Calculated properties

Crystal & Symmetry & Case & Theory & Remark & Result & measured \\
\hline
As6 In7 P1 & R3 & - & revTPSS & - & theoretical occupied-unoccupied gap 0.000 eV & - \\
Cs2 Rb1 & Fmmm & (010) facet, 11.3 Å thin film & DFT (PBEsol) & - & surface formation energy 0.08 J m⁻² & - \\
CdO & F-43m & (110) surface, 10.8 Å film & PBE+SOC & doubtful: it includes the strain energy of another functional's geometry & surface formation energy 0.88 J m⁻² & CdO (Fm-3m): mean surface energy = 0.5 J/m² (rough surface enthalpy from heat of dissolution of powder, heat of solution calorimetry) \\
ordered Hf$_{0.5}$Ti$_{0.5}$S$_2$ & P$\bar{3}$m1 & substitutional antimony on the hafnium site, doped with 25% antimony & PBE+D3(BJ) & - & unit-cell parameter a 3.524 Å; c lattice constant 11.26 Å; average distance from the dopant site to its 6 nearest neighbors 2.570 Å; volume change per atom 1.664 % & - \\
In1 P1 & P4/nmm & two-dimensional crystal, 4 ML & LDA (VWN) & doubtful: it includes the strain energy of another functional's geometry & cleavage energy 0.65 J m⁻² & - \\
1T-TiSe$_2$ & - & neutral interstitial titanium, 27-atom cell, Ti-rich growth conditions & PBE+D3(BJ) & - & E$_f$ -1.94 eV & - \\
SnSi7C8 & Cm & Bi substituting for Si (site 4 of 7), 14.3% Bi & DFT (PBE) & doubtful & total magnetic moment per cell 0.425 Bohr magnetons; maximum spin magnetic moment on a single atom 0.052 Bohr magnetons & - \\
W & - & film, in (111) orientation,, thickness ~7 Å, Nb replacing the outermost W atoms & DFT-LDA & doubtful & electronic DOS in a window of about ±0.2 eV centered on the Fermi energy 0.658 states/eV per atom & - \\
laffittite (AgHgAsS$_3$) & - & - & WC & - & theoretical energy gap 1.19 eV & band gap = 1.9 eV (powder) \\
zinc-blende Si$_{0.5}$Ge$_{0.5}$ & - & (110) facet, slab thickness 9.8 Å, H-passivated & DFT (PBE) & doubtful: it includes the strain energy of another functional's geometry & surface energy γ relative to the bulk crystal and gas-phase H$_2$ 0.219 J m⁻² & - \\
MoO3 & P4/nmm & - & DFT (PBEsol) & - & volume 14.0 Å3/atom & MoO3 (Pnma): volume = 12.68 Å³/atom (293 K, diffraction) \\
β-Sn & I41/amd & (100) surface, 5.9 Å film & DFT-LDA & doubtful: it includes the strain energy of another functional's geometry & surface formation energy 0.45 J m⁻² & Sn (I41/amd): mean surface energy = 0.68 J/m² (at the melting point) \\
Al5 Ni1 W2 & P4/mmm & neutral tungsten vacancy (next to 12 Al), 32-atom supercell & DFT (PBEsol) & doubtful & electronic DOS in a window of about ±0.4 eV centered on the Fermi energy 0.401 states/eV per atom; total magnetic moment per cell 0.005 Bohr magnetons & - \\
Ca2Mg4AsN3 & Cm & neutral As vacancy, 50-atom cell, from the pure elements & MACE-MPA-0 (machine-learned potential) & - & E$_f$ 2.09 eV & - \\
Heusler NbRu$_2$Al & - & (110) facet, 6.6 Å thin film & DFT (PBEsol) & - & electronic DOS in a window of about ±0.2 eV centered on the Fermi energy 0.814 states/eV per atom & - \\
MgZnO2 & P3m1 & N substituting for O (next to 1 Mg and 3 Zn), under +2.4% of biaxial strain in the (0001) plane, 8.33% N & WC & - & total magnetic moment per cell 1 Bohr magnetons; maximum spin magnetic moment on a single atom 0.618 Bohr magnetons & - \\